First-principles data

[PET-OMAD-S (machine-learned potential)] SrScSn2Si2 (Amm2): volume = 23 Å³ per atom
[GGA-PBEsol] rock-salt InSe (Fm-3m): volume = 25 Å³ per atom
[rigid-ion Morse (force field)] ordered TiSi0.5Ge0.5O4 (Immm): volume = 10 Å³ per atom
[GGA-PBEsol] MoWP2O10 (P4mm): volume = 11 Å³ per atom
[GGA-PBEsol] ordered Zr0.5Ti0.5O2 (C2/m): volume = 13 Å³ per atom
[GGA-PBEsol] Si2C (Fd-3m): volume = 11 Å³ per atom
[GGA-PBEsol] ordered Sn0.5Si0.5O2 (Fmmm): volume = 23 Å³ per atom
[PET-OMat-S (machine-learned potential)] ordered MgSn0.5Si0.5N2 (Pc): volume = 13 Å³ per atom
[GGA-PBE] Ru2ZnGe (P4/mmm): volume = 14 Å³ per atom
[PET-OMat-S+D3(BJ) (machine-learned potential)] InAlPAs (R3m): volume = 24 Å³ per atom
[PET-OMAD-S (machine-learned potential)] ordered Ba0.5Sr0.5TiO3 (R3m): volume = 12 Å³ per atom
[PET-OMat-S (machine-learned potential)] BiSbSTe2 (Pm): volume = 34 Å³ per atom
[GGA-PBE] Na3In (Fm-3m): volume = 30 Å³ per atom
[LDA+U] Ta2NbVO10 (Pm): volume = 11 Å³ per atom
[PW91] K2Na2PCl (Pmn21): volume = 29 Å³ per atom
[SevenNet-l3i5 (machine-learned potential)] Co2PtAl (Pmmm): volume = 13 Å³ per atom
[MACE-MPA-0 (machine-learned potential)] Ag3PS4 (Pmn21): volume = 22 Å³ per atom [observed: volume = 21.32 Å³/atom (diffraction)]
[SevenNet-l3i5 (machine-learned potential)] ordered AlP0.5As0.5 (P3m1): volume = 22 Å³ per atom
[PBE+D3] BiInSe3 (P21/m): volume = 27 Å³ per atom
[GGA-PBEsol] violarite (FeNi2S4): volume = 14 Å³ per atom [observed: volume = 15.14 Å³/atom (diffraction)]
[PBE+U] zinc blende ZnS (F-43m): volume = 20 Å³ per atom [observed: volume = 20.51 Å³/atom (diffraction)]
[PET-MAD-S 1.6 (machine-learned potential)] In6Ga4Al2As9N3 (P3m1): volume = 22 Å³ per atom
[GGA-PBEsol] TiMoGe2Si2 (C2): volume = 14 Å³ per atom
[LDA] Al (Fm-3m): volume = 16 Å³ per atom [observed: volume = 16.60 Å³/atom (diffraction)]